At the r2SCAN level, Y₆PdPtZn₄ (No. 47) (superlattice with a 2 + 2 repeat) shows a mean atomic volume of 22 Å³ per atom.

At the r2SCAN level, CaCdO2 (P4/mmm) (3 + 3 superlattice) shows a mean atomic volume of 13 Å³ per atom.

According to MACE-MPA-0 (machine-learned potential), Co3Al (Fm-3m) has a mean atomic volume of 12 Å³ per atom.

At the PET-OMAD-S+D3(BJ) (machine-learned potential) level, LuScH₂Br₄ (No. 164) (superlattice with a 2 + 2 repeat) shows a mean atomic volume of 19 Å³ per atom.

According to r2SCAN, MgSiN₂ (No. 8) has a mean atomic volume of 11 Å³ per atom.

According to PET-OMat-S (machine-learned potential), TiCoPdIn (P4/nmm) has a mean atomic volume of 15 Å³ per atom.

According to rigid-ion Morse (force field), Ca₂ZrSiO₆ (No. 123) (superlattice with a 2 + 2 repeat) has a mean atomic volume of 12 Å³ per atom.

In the lab, TaS2 (Fmm2) shows a volume of 35.06 Å³/atom (diffraction). According to LDA, 3R-TaS2 (R3m) has a mean atomic volume of 18 Å³ per atom.

In the lab, MoPt2 (Immm) shows a volume of 14.77 Å³/atom (diffraction). According to r2SCAN, MoPt₂ (No. 139) has a mean atomic volume of 15 Å³ per atom.

At the PET-OMat-S (machine-learned potential) level, MnFe2Ge (P4/mmm) shows a mean atomic volume of 12 Å³ per atom.

According to LDA, Pt₄CoNi (No. 129) (superlattice with a 2 + 2 repeat) has a mean atomic volume of 13 Å³ per atom.

As measured, TiS2 (C2/m) has a volume of 39.12 Å³/atom (diffraction). According to rev-vdW-DF2, TiS₂ (No. 166) has a mean atomic volume of 19 Å³ per atom.

At the r2SCAN level, ordered LuTa₀.₅Nb₀.₅O₄ (No. 2) (superlattice with a 2 + 2 repeat) shows a mean atomic volume of 12 Å³ per atom.

At the r2SCAN level, Cr2Ir2CoNi (Pm) (1 + 1 superlattice) shows a mean atomic volume of 12 Å³ per atom.

According to MACE-MPA-0 (machine-learned potential), HfAg (No. 129) has a mean atomic volume of 19 Å³ per atom.

According to PBEsol, NbSiC₂ (No. 26) has a mean atomic volume of 12 Å³ per atom.